Simulation summary

Within r2SCAN, HfO12S3Zn (space group R3c) is found to have a cell volume per atom of 14.6 Å3/atom.

Within r2SCAN, In2Mg3Pd (space group Cmmm) is found to have a cell volume per atom of 20.2 Å3/atom.

Within r2SCAN+rVV10, AsCl6CuFr2 (space group Fm-3m) is found to have a cell volume per atom of 26.1 Å3/atom.

AlMoV2 (space group P42/mmc) was studied in r2SCAN, where its cell volume per atom equals 14.2 Å3/atom.

Within r2SCAN, CuMnS2Tl (space group I-4m2) is found to have a cell volume per atom of 20.6 Å3/atom.

Bi6O12Tc (space group P-1) was studied in r2SCAN, where its cell volume per atom equals 15.2 Å3/atom.

Within r2SCAN, LaP2Rh5Sb (space group P4/mmm) is found to have a cell volume per atom of 18.4 Å3/atom.

IrNiSi2 (space group Pmm2) was studied in r2SCAN, where its cell volume per atom equals 12.5 Å3/atom.

Within r2SCAN+rVV10, BaP2 (space group Pc) is found to have a cell volume per atom of 26.6 Å3/atom.

Within r2SCAN+rVV10, C11H19Cl4N3O2Sn (space group P-1) is found to have a cell volume per atom of 10.8 Å3/atom.

Within r2SCAN, Li4AlAsO6 (space group C2) is found to have a cell volume per atom of 8.1 Å3/atom.

Within r2SCAN, B4CaRh6Y (space group Pmmm) is found to have a cell volume per atom of 13.0 Å3/atom.

CrFe14Zn (space group Cmmm) was studied in r2SCAN, where its cell volume per atom equals 11.9 Å3/atom.

B2Co7Mg3 (space group R-3m) was studied in r2SCAN, where its cell volume per atom equals 11.9 Å3/atom.

LuO8RbSe2 (space group P-3) was studied in r2SCAN, where its cell volume per atom equals 17.4 Å3/atom.

Within r2SCAN+rVV10, Ca3NBr3 (space group P21/m) is found to have a cell volume per atom of 24.3 Å3/atom.

CaLa2N4Np (space group Fmm2) was studied in r2SCAN, where its cell volume per atom equals 17.1 Å3/atom.

K2UO2Se2 (space group C2/m) was studied in r2SCAN, where its cell volume per atom equals 24.9 Å3/atom.

K4Ru2H7P4O18 (space group P21/c) was studied in r2SCAN, where its cell volume per atom equals 12.4 Å3/atom. Experimentally, it has a volume of 12.46 Å³/atom (diffraction).

C14H8Mn2N2O10 (space group P21/c) was studied in r2SCAN+rVV10, where its cell volume per atom equals 10.3 Å3/atom.

Fe6AlSi (space group P4/mmm) was studied in r2SCAN, where its cell volume per atom equals 11.7 Å3/atom.

Within r2SCAN, Ce2AgO2Se2 (space group P-4m2) is found to have a cell volume per atom of 20.0 Å3/atom.

IrO5RbSr2 (space group Immm) was studied in r2SCAN, where its cell volume per atom equals 15.4 Å3/atom.

AgSc5Te8 (space group F-43m) was studied in r2SCAN+rVV10, where its cell volume per atom equals 31.4 Å3/atom.

B2CoHf2Ru5 (space group P4/mbm) was studied in r2SCAN, where its cell volume per atom equals 13.0 Å3/atom.

Within r2SCAN+rVV10, Cs3Al2P3 (space group P21/m) is found to have a cell volume per atom of 29.2 Å3/atom.

Within r2SCAN+rVV10, At2AuRb3 (space group Immm) is found to have a cell volume per atom of 48.2 Å3/atom.

Within r2SCAN+rVV10, C2H5N5 (space group P21/c) is found to have a cell volume per atom of 8.3 Å3/atom. In the lab, it shows a volume of 8.71 Å³/atom (293 K, diffraction).

Within r2SCAN+rVV10, BaGaN (space group Pmma) is found to have a cell volume per atom of 22.6 Å3/atom.

CaF11Sn2 (space group Ibam) was studied in r2SCAN, where its cell volume per atom equals 16.2 Å3/atom.

Ba2Sc2Sb2P (space group I4/mmm) was studied in r2SCAN+rVV10, where its cell volume per atom equals 30.9 Å3/atom.

As2BaFeO8 (space group C2) was studied in r2SCAN+U, where its cell volume per atom equals 14.1 Å3/atom.